First-principles data

compound  space group  theory  K_0 [GPa]  experimental value
rock salt ytterbium(II) selenide  Fm-3m, cubic  r²SCAN+D3  59  bulk modulus 61 GPa (298 K)
Cs2KMnF6  Fm-3m  B3LYP  32  -
zircon erbium vanadate  -  AM05  140  bulk modulus 134 GPa (single crystal, single-crystal XRD in helium)
Tl2SeO4  Pnma  r²SCANh  23  -
rock salt europium(II) telluride  -  vdW-DF-cx  39  bulk modulus 40 GPa (298 K)
rock salt potassium bromide  -  vdW-DF3-opt2  17  bulk modulus 15 GPa
zinc-blende CdSe  F-43m  SCAN  53  CdSe (P63mc): bulk modulus 55 GPa
zinc blende cadmium(II) telluride  -  RPBE  30  bulk modulus 42 GPa (zincblende)